Calculated properties

Cs4RbAgO2Te (space group P4/mmm) was studied in PBEsol, where its mean electron effective mass equals 0.44 electron masses. Within PET-MAD-S 1.6 (machine-learned potential), Tl2H2I3Br (space group Fmm2, no. 42) (+1% biaxial strain in the (001) plane) is found to have an energy relative to the unstrained cell of 0.567 meV/atom and a mean in-plane stress, positive in tension of 0.274 GPa. Within SCAN, KTlBr2 (space group P4/mmm) (remark: doubtful: it includes the strain energy of another functional's geometry) is found to have an energy of mixing from KBr and TlBr in the Fm-3m structure of -3.540 meV/atom. Within LDA, CuInSnTe3Se (space group P1) is found to have a volume of 29.6 Å³ per atom. In2BP3 (space group I-4m2, no. 119) (+3% uniaxial strain along [001]) was studied in r2SCAN, where its mean transverse strain equals -0.974 %. Within optB88-vdW, ordered Rb0.5Na0.5MgAs (space group P4mm, no. 99) is found to have a volume of 26.8 Å³ per atom. Within PBEsol, Sc3NbO (space group Pm-3m, no. 221) is found to have a density of states within about 0.4 eV of the Fermi level of 1.051 states/eV per atom. Within HSE06, CsScSSe (space group R3m) is found to have a formation energy of -1.81 eV per atom. Within PBEsol, barium yttrium oxide (space group Fd-3m, no. 227) (+1.5% biaxial strain in the (110) plane) is found to have a calculated smallest direct gap of 3.641 eV. CsI2 (space group C2/m, no. 12) was studied in HSE06, where its calculated smallest direct gap equals 2.346 eV. Within HISS, WIr2Cu (space group I4/mmm) is found to have a calculated band gap of 0.00 eV. BaGeAs2O8 (space group C2/m, no. 12) (+0.5% biaxial strain in the (001) plane) was studied in DD-r²SCANH, where its calculated smallest direct gap equals 7.130 eV. Li2NbSbO6 (space group R-3, no. 148) was studied in r2SCAN, where its formation energy equals -2.30 eV per atom. Within optPBE-vdW, TeOF2 (space group P1, no. 1) is found to have a lowest optical phonon at the zone centre (negative if imaginary) of 122.3 cm⁻¹. Na2TlPS4 (space group I-42m, no. 121) was studied in PBEsol, where its bulk modulus equals 27 GPa. Within HSE06, W2Se5O (space group I4/mmm) is found to have a volume of 25.9 Å³ per atom. Within HSE06, InAl5AsSb5 (space group P3m1, no. 156) (remark: without LO-TO splitting) is found to have a highest zone-center phonon frequency of 363 cm⁻¹. Ti4Ni4In2BiSb (space group I-4, no. 82) was studied in PBEsol+U, where its energy of mixing from Ti2Ni2InSb and Ti2Ni2InBi in the I-42d structure equals 0.635 meV/atom. seleninyl difluoride (space group P2_1/m, no. 11) (at 4 GPa) was studied in vdW-DF3-opt1, where its volume equals 12.9 Å³ per atom. Experiment gives SeOF2 (Pca21) at ambient pressure a volume of 16.44 Å³/atom (diffraction). ScIn5N6 (space group P-4m2, no. 115) was studied in r2SCAN, where its calculated band gap equals 0.42 eV. α-VIr (space group Cmmm, no. 65) (-1.5% uniaxial strain along [100]) was studied in PBEsol+SOC (remark: doubtful: the average over energy may be far from the value at the Fermi level itself, and can even change the other way), where its density of states within about 0.2 eV of the Fermi level equals 0.678 states/eV per atom. TaW5Mo2 (space group I4/mmm, no. 139) was studied in r2SCAN, where its volume equals 16.0 Å³ per atom. AsAt3 (space group R-3, no. 148) (at 3 GPa) was studied in HSE06+D3, where its calculated smallest direct gap equals 1.883 eV. Ca2CrMoO8 (space group I-4m2, no. 119) was studied in r2SCAN, where its calculated band gap equals 2.88 eV. TiVMo6 (space group P4/mmm, no. 123) was studied in PET-MAD-S 1.6 (machine-learned potential), where its shear modulus (Hill average) equals 80.17 GPa, its Young's modulus (Hill average) equals 209.0 GPa, its elastic constant C11 equals 278.5 GPa, its elastic constant C12 equals 149.4 GPa, its elastic constant C13 equals 105.3 GPa and its elastic constant C33 equals 320.3 GPa. LaY2Ga (space group P4/mmm) was studied in LDA, where its density of states within about 0.2 eV of the Fermi level equals 0.948 states/eV per atom and its mean Fermi velocity equals 3.156 10⁵ m/s. Within vdW-DF-cx, iridium(IV) oxide (space group P4_2/mnm, no. 136) (+2% uniaxial strain along [100]) is found to have a density of states within about 0.2 eV of the Fermi level of 0.487 states/eV per atom, an energy relative to the unstrained cell of 0.936 meV/atom and a uniaxial stress, positive in tension of 1.429 GPa. Within PBEsol, ordered Ga0.5Al0.5BP2 (space group Amm2, no. 38) (-1% biaxial strain in the (001) plane) is found to have an energy relative to the unstrained cell of 2.189 meV/atom and a mean in-plane stress, positive in tension of -2.232 GPa. Ba2SrIn2As4 (space group C2/m, no. 12) was studied in PBEsol, where its bulk modulus equals 41 GPa. LaZr2Ir2 (space group I4/mmm, no. 139) was studied in PET-MAD-S 1.6 (machine-learned potential), where its bulk modulus equals 115 GPa. Within r2SCAN, Ca2CdZn2Te5 (space group I-4m2, no. 119) (remark: without LO-TO splitting) is found to have a highest zone-center phonon frequency of 244 cm⁻¹. Within PBEsol, TaRuPtNi (space group Pmmm, no. 47) is found to have a formation energy of -0.49 eV per atom.